formula, space group, functional, volume [Å³ per atom], experimental value
KAc(SeO3)2, R-3, DFT-r2SCAN, 18, -
CH4N8O4, Pc, r2SCAN+rVV10, 10, "volume 10.11 Å³/atom (200 K, diffraction)"
AuCr2Te4, Fd-3m, r2SCAN+rVV10, 26, -
Ba6Au2As, Pnnm, DFT-r2SCAN, 50, -
Tl2BaGeBr6, P2_1/c, r2SCAN+rVV10, 34, -
SrCaLa2Ir, P4/mmm, DFT-r2SCAN, 38, -
K2SnAs2S6, P-3, r2SCAN+rVV10, 25, "volume 25.59 Å³/atom (293 K, diffraction)"
Ca2Co12As7, P-6, DFT-r2SCAN, 13, -
Ta3Ni20B6, Fm-3m, DFT-r2SCAN, 10, -
LiCe5S8, I-4, DFT-r2SCAN, 23, -
Mg2Ga, P-62m, DFT-r2SCAN, 20, Mg2Ga (P-62c): volume 20.15 Å³/atom (diffraction)
Ba3Tl4Sb4, Immm, r2SCAN+rVV10, 35, -
Sr4HgTl3, I4/mmm, DFT-r2SCAN, 33, -
ZrH2Se, R3m, DFT-r2SCAN, 12, -
ScPd5Ge, P4/mmm, DFT-r2SCAN, 16, -
Ca3YV4O12, Pm, r2SCAN+U, 11, -
Hf4Mn3Co, P2/m, DFT-r2SCAN, 17, -
Fe2Ti2O7, C2/m, r2SCAN+U, 12, -
Sc3PuS4, R-3m, DFT-r2SCAN, 19, -
C15H24Cl2FeN24O8, R3, r2SCAN+rVV10, 10, -
LaAu2In2, I4/mmm, DFT-r2SCAN, 24, -
TlMnCrS3, P2_1/m, DFT-r2SCAN, 22, -
Ca2Ni3Ga9, C2/c, DFT-r2SCAN, 16, -
Co2RuIr2, P-3m1, DFT-r2SCAN, 13, -